Calculated properties

## sodium indate (NaInO2) [R-3m], (10-10) face, 4.7 Å slab
CHGNet 0.3.0 (machine-learned potential) results
specific surface energy: 1.2 J/m²

## Sn2SSe2Te [Pm], freestanding sheet, 1L
r²SCAN+D3(BJ) results
remark: doubtful
EA: 5.5 eV

## alpha-cristobalite GeO2 [P41212], Sb substituting for Ge, 1 in 8
HSE06@PBE results
calculated largest gap near E_F: 2.228 eV
calculated electronic gap between occupied and empty levels: 1.445 eV
total spin magnetic moment of the cell: 1 Bohr magnetons
largest local spin magnetic moment μ_spin: 0.181 Bohr magnetons
measured: undoped GeO2 (rutile, P42/mnm): band gap 4.68 eV (10 K, optical absorption)

## RuB2 [Pmmn]
BLYP results
electronic density of states near the Fermi level (within about 0.2 eV): 0.213 states/eV per atom

## In3Al3SbP5 [Cm]
HSE06 results
remark: doubtful: it includes the strain energy of another functional's geometry
formation energy referenced to the R3m phases of InAlSb2 and InAlP2: 9.224 meV/atom

## (100) intermetallic TaW surface [Cmmm], 4.9 Å slab
SevenNet-0 (machine-learned potential) results
specific surface energy: 3.4 J/m²

## lanthanum titanium molybdenum nitride (La2TiMoN4) [P-6m2], point defect S(N) (next to 3 La, 1 N and 3 Ti), site fraction 1/16
AM05 results
remark: doubtful: it includes the strain energy of another functional's geometry
substitution energy: 1.2 eV

## indium scandium nitride (In2Sc3N5) [C2/m]
PET-MAD-S 1.6 (machine-learned potential) results
B_0: 191 GPa

## (11-20) InAlAsSb surface [P3m1], 8.6 Å slab
PBE results
specific surface energy: 0.4 J/m²

## Heusler LuCu2In [Fm-3m]
PBE results
a: 6.572 angstrom
measured: a = 6.509 Å (diffraction)

## (11-20) GeSi2 surface [P3m1], slab thickness 5.8 Å, H-passivated
PBEsol results
surface energy referenced to the bulk and molecular H2: 0.217 J/m²

## intermetallic WCoAl [P3_112]
LDA results
a: 4.572 angstrom
lattice parameter c: 6.396 angstrom
mass density: 11.61 g/cm^3
nearest-neighbor distance averaged over all atoms: 2.559 angstrom
shortest interatomic distance: 2.547 angstrom